Computed values

ordered Hf$_{0.5}$Zr$_{0.5}$N [P4/mmm] was studied in PBE, where its volume equals 12.0 Å³ per atom.
Within PBEsol, Nb4MoN5 [R-3m] is found to have a volume of 10.4 Å³ per atom.
Within optB88-vdW, ScAsSe$_2$Te [R3m] is found to have a volume of 26.3 Å³ per atom.
Within PET-OMAD-S+D3(BJ) (machine-learned potential), ordered Hf$_{0.5}$Zr$_{0.25}$Ti$_{0.25}$O$_2$ [Pm] (-2.4% [001] uniaxial strain) is found to have a volume of 10.8 Å³ per atom.
CaCdBr4 [P2/m] (+1.5% uniaxial strain along [001]) was studied in PBE+D3(BJ), where its volume equals 30.6 Å³ per atom.
Within PBEsol, CsRbO [F-43m] is found to have a volume of 27.3 Å³ per atom.
Ba$_2$TiPbO$_6$ [Amm2] (-4.5% [100] uniaxial strain) was studied in PBEsol, where its volume equals 14.3 Å³ per atom.
Within PBEsol, Sn$_7$Si$_5$ [P3m1] is found to have a volume of 28.3 Å³ per atom.
When CuGaO2 (R-3m) is measured, the volume is 11.32 Å³/atom (diffraction). 2H-CuGaO2 [P63/mmc] was studied in PET-OMAD-S+D3(BJ) (machine-learned potential), where its volume equals 10.7 Å³ per atom.
When unstrained ZnAl2Se4 (I-4) is measured, the volume is 23.58 Å³/atom (diffraction). defect chalcopyrite zinc aluminum selenide (-3% [001] uniaxial strain) was studied in LDA, where its volume equals 22.7 Å³ per atom.
Experiment gives Co2Si (Pnma) a volume of 10.89 Å³/atom (diffraction). Within PBEsol, orthorhombic dicobalt silicide is found to have a volume of 10.2 Å³ per atom.
CSi$_6$ [R3m] was studied in GFN1-xTB (tight binding), where its volume equals 18.7 Å³ per atom.
Within PBEsol, HfSi$_4$Ge$_5$ [Cm] is found to have a volume of 22.7 Å³ per atom.
TaNbTiN$_3$ [P-6m2] (+1% [11-20] uniaxial strain) was studied in revTPSS, where its volume equals 10.4 Å³ per atom.
Within MACE-MPA-0 (machine-learned potential), In4GaAlAs6 [Cm] is found to have a volume of 27.6 Å³ per atom.
HfSnS$_2$Se$_2$ [P3m1] was studied in rVV10, where its volume equals 25.1 Å³ per atom.